First-principles data

formula & symmetry & case & lab value & method & remark & result \\
\hline
HfWO$_5$ & Pmn2$_1$ & uniaxial strain ε = -1.5% along [100] & - & PBEsol & - & volume 14.0 Å³ per atom \\
Ba2RuNbO6 & P4/mmm & - & - & LDA & - & density of states within about 0.2 eV of the Fermi level 0.418 states/eV per atom; spin polarisation near the Fermi level -4.61 %; largest spin moment on one atom 0.361 μB \\
rock-salt barium sulphide & Fm$\bar{3}$m & - & - & r2SCAN & - & Poisson's ratio (Hill average) 0.256; longitudinal speed of sound in a polycrystal 4.319 km/s; transverse speed of sound in a polycrystal 2.472 km/s; elastic Debye temperature 254.5 K \\
Nb$_2$CN & P4/mmm & - & - & vdW-DF-cx & doubtful: it includes the strain energy of another functional's geometry & energy relative to the R-3m order 30.93 meV/atom \\
Ti$_2$CO$_2$ & I4/mmm & - & - & rVV10 & without LO-TO splitting & top optical phonon 711 cm⁻¹ \\
Cu$_4$In$_3$Sn & Pmm2 & uniaxial strain ε = -2.4% along [001] & - & MACE-MPA-0 (machine-learned potential) & - & energy relative to the unstrained cell 2.318 meV/atom; uniaxial stress, positive in tension -1.708 GPa \\
SrCuZnGe2 & I-4m2 & +1.5% biaxial strain in the (001) plane, other dimensions held & - & r²SCAN+rVV10 & - & density of states within about 0.2 eV of the Fermi level 0.225 states/eV per atom \\
Al$_6$AsP$_2$Sb$_3$ & Cm & uniaxial strain ε = +1.6% along [001] & - & PBE & - & volume 25.9 Å³ per atom \\
NaAuCl$_2$ & P4/mmm & - & - & PBE & - & lowest optical phonon at the zone centre (negative if imaginary) 43.41 cm⁻¹ \\
Cs$_2$CuAlBr$_6$ & Fm$\bar{3}$m & - & - & PBE & - & lattice constant a 10.67 Å; density 4.565 g/cm³; mean distance to the nearest neighbour 2.836 Å \\
Al$_3$AsSb$_2$ & P$\bar{4}$m2 & - & - & HSE06@PBE & - & calculated smallest direct gap 1.376 eV \\
HfTiMo$_2$C$_4$ & C2/m & - & - & LDA (VWN) & - & density of states within about 0.2 eV of the Fermi level 0.336 states/eV per atom \\
Cd$_3$SiO & Pm$\bar{3}$m & - & - & PBEsol & without LO-TO splitting & top optical phonon 356 cm⁻¹ \\
Na2La2SbCl5 & I4/mmm & at 4 GPa & - & PBE+D3(BJ) & - & change in volume -13.23 % \\
CrVS$_4$ & P$\bar{6}$m2 & (0001) plane strained biaxially by +1.5%, remaining dimensions unchanged & - & PBE+D3(BJ) & - & mean distance to the nearest neighbour 2.323 Å; shortest distance from V to its first shell of neighbours 2.340 Å; longest distance from V to its first shell of neighbours 2.340 Å \\
SiGe$_3$O$_8$ & C2 & +2% uniaxial deformation along [010], cell otherwise fixed & - & GLLB-SC & - & mean electron mass 0.57 electron masses \\
LaCoO$_3$ (lanthanum cobalt oxide) & Imma & - & LaCoO3 (phase not stated): saturation moment per atom 0.12 μB (10 K, tensile-strained epitaxial film on LSAT(110), magnetization curve) & PBEsol & - & net moment 0.25 μB per atom \\
Zr$_2$Ni & I4/mcm & - & formation enthalpy -93.5 kJ/mol (by direct synthesis calorimetry) & PBEsol & - & energy of formation -0.34 eV per atom \\
NaHgP & P6$_3$mc & - & - & PBEsol & - & bulk modulus 33 GPa \\
Mo$_3$TlTe$_3$ & P6$_3$/m & +1.5% uniaxial deformation along [11$\bar{2}$0], cell otherwise fixed & - & PBEsol & - & energy relative to the unstrained cell 0.659 meV/atom; uniaxial stress, positive in tension 0.668 GPa \\
Hf$_2$ZrTiO$_8$ & P$\bar{4}$2m & uniaxial strain ε = +0.75% along [100] & - & LDA & doubtful & mean electron mass 2.01 electron masses \\
wurtzite cadmium(II) telluride & - & (0001) plane strained biaxially by +3%, remaining dimensions unchanged & - & PET-OMat-S (machine-learned potential) & - & lowest optical phonon at the zone centre (negative if imaginary) 31.86 cm⁻¹ \\
Ge$_2$SSe & R$\bar{3}$m & - & - & rev-vdW-DF2 & - & shear modulus (Hill average) 46.93 GPa; Young's modulus (Hill average) 112.8 GPa; energy relative to the Amm2 structure -14.10 meV/atom; Poisson's ratio (Hill average) 0.202; longitudinal speed of sound in a polycrystal 4.987 km/s; transverse speed of sound in a polycrystal 3.049 km/s \\
WMo$_3$N$_4$ & P2/m & uniaxial strain ε = +2% along [010] & - & r2SCAN & - & density of states within about 0.2 eV of the Fermi level 0.416 states/eV per atom \\
Mg$_3$Na$_2$P$_2$S & P4/mmm & biaxial ε$_∥$ = -2.4%, (001) plane & - & r2SCAN & without LO-TO splitting & top optical phonon 392 cm⁻¹ \\
YNbO4 & Cmmm & - & YNbO4 (C2/c): volume 12.22 Å³/atom (diffraction) & PBEsol & - & volume 13.1 Å³ per atom \\
Tl2ClI & Amm2 & - & - & LDA & - & volume 32.2 Å³ per atom \\
CsCNSe & Pnma & - & - & PBE+D3(BJ) & doubtful: it includes the strain energy of another functional's geometry & energy of formation -0.36 eV per atom \\
RhCu & P6$_3$/mmc & - & - & r²SCAN+rVV10 & doubtful & spin polarisation near the Fermi level -43.61 %; largest spin moment on one atom 0.424 μB \\
B2 NiSi & Pm-3m & - & NiSi (Pnma): formation enthalpy -20.5 kcal/mol (298 K, listed as formation energy) & PBEsol & - & energy of formation -0.39 eV per atom \\
Pb$_2$HfTiO$_6$ & I4/m & biaxial ε$_∥$ = -0.8%, (001) plane & - & HSE06 & - & calculated band gap 3.43 eV \\
TiMoSe$_2$S$_2$ & P$\bar{6}$m2 & biaxial ε$_∥$ = -1%, (0001) plane & - & PBE+D3(BJ) & - & strain normal to the (0001) plane 0.531 % \\